Simulation summary

MnP-type NiSi (Pnma)
functional: SevenNet-l3i5 (machine-learned potential)
volume: 12.2 Å³/atom
experimental value: volume 12.15 Å³/atom (diffraction)

CsMgBr3 (cesium magnesium bromide) (P63/mmc)
functional: r2SCAN
volume: 33.3 Å³/atom

ordered In0.75Ga0.25Te (P3m1), -2% isotropic strain within the (0001) plane
functional: PBE+D3(BJ)
volume: 32.6 Å³/atom

MgNi2V2O8 (P21/c)
functional: PBE+U
volume: 13.7 Å³/atom

half-Heusler ZrNiSn (F-43m)
functional: PET-MAD-S 1.6 (machine-learned potential)
volume: 19.1 Å³/atom
experimental value: volume 18.91 Å³/atom (diffraction)

InAl2As3 (P3m1)
functional: LAK
volume: 25.6 Å³/atom

Sc2YBAs4 (Pmmm), P = 5 GPa
functional: PBEsol
volume: 18.3 Å³/atom

GeHf2N4 (Pm)
functional: PET-OMat-S (machine-learned potential)
volume: 15.1 Å³/atom

Mg2Zn2Se3Te (P3m1)
functional: PBE
volume: 26.9 Å³/atom

CuSbCl2I2 (P3m1)
functional: LDA
volume: 26.4 Å³/atom

BaTaTe3 (barium tantalum telluride) (P63/mmc)
functional: PBE
volume: 33.3 Å³/atom

K2TaNbO6 (potassium tantalum niobium oxide) (P4/mmm)
functional: r2SCAN+SOC
volume: 12.7 Å³/atom

intermetallic NiAl (P213)
functional: EAM (force field)
volume: 12.0 Å³/atom
experimental value: NiAl (Pm-3m): volume 11.96 Å³/atom (diffraction)

Ba2YRuO6 (barium yttrium ruthenium oxide) (Fm-3m)
functional: MACE-MPA-0 (machine-learned potential)
volume: 15.1 Å³/atom
experimental value: volume 14.50 Å³/atom (diffraction)

ordered Ge0.875Sn0.125 (P3m1), +3% isotropic strain within the (0001) plane
functional: LDA
volume: 24.7 Å³/atom

GaAlO3 (gallium aluminum oxide) (R-3)
functional: PBEsol
volume: 9.1 Å³/atom